Task: estimate the r2SCAN result for AsGa₃N₂ (P3m1).
Answer: volume 14.8 Å³/atom

Task: estimate the GFN1-xTB (tight binding) result for GeN₄Si₂ (Cc) (+1.6% [100] uniaxial strain).
Answer: volume 10.9 Å³/atom

Q: What does SevenNet-l3i5 (machine-learned potential) give for Mg₃O₅Zn₂ (R3̄m) (-1.5% [0001] uniaxial strain)?
A: The volume is 9.8 Å³/atom.

Task: estimate the PET-OMAD-S (machine-learned potential) result for GaInN₄Sc₂ (Pmm2) (-0.5% (001) biaxial strain).
Answer: volume 11.0 Å³/atom

Q: What does PBEsol give for cuprite cuprous oxide?
A: The volume is 12.6 Å³/atom.
In experiments on it, the volume is 12.97 Å³/atom (diffraction).

Q: What does PBEsol give for Cd₂F₆Sr (P3̄m1)?
A: The volume is 13.9 Å³/atom.

Task: estimate the PBE+D3 result for 2H-tin disulfide (P3̄m1) (-2.4% (0001) biaxial strain).
Answer: volume 22.6 Å³/atom

Task: estimate the PET-OMAD-S (machine-learned potential) result for indium (In) (P6₃/mmc).
Answer: volume 25.6 Å³/atom
As measured, In (I4/mmm) has a volume of 26.02 Å³/atom (diffraction).

Task: estimate the PBEsol result for CuSb4 (Ccce).
Answer: volume 24.2 Å³/atom

Q: What does vdW-DF-cx give for K2NiF4-type dicalcium silicate (I4/mmm) (+1% (110) biaxial strain)?
A: The volume is 10.9 Å³/atom.
When unstrained Ca2SiO4 (P21/c) is measured, the volume is 12.33 Å³/atom (diffraction).

Task: estimate the PET-OMAD-S (machine-learned potential) result for CdHgSe₄Zn₂ (P3m1).
Answer: volume 25.3 Å³/atom

Q: What does PBE+U give for AgO₄VZn (P4₁22)?
A: The volume is 12.0 Å³/atom.